Computed values

* GeBiSbTe₄ (No. 160): rev-vdW-DF2 lattice constant a 4.326 Å, lattice constant c 41.09 Å, density 6.837 g/cm³, mean distance to the nearest neighbour 3.028 Å
* Ba$_2$SnTiO$_6$ (#99), +3% shear strain between [001] and [100]: GLLB-SC electron effective mass 0.55 m_e
* Co2Ni2SiGe3 (Pm): PET-OMat-S (machine-learned potential) bulk modulus 148 GPa
* lanarkite (Pb$_2$SO$_5$): r²SCAN volume 15.7 Å³/atom [observed: volume 15.39 Å³/atom (diffraction)]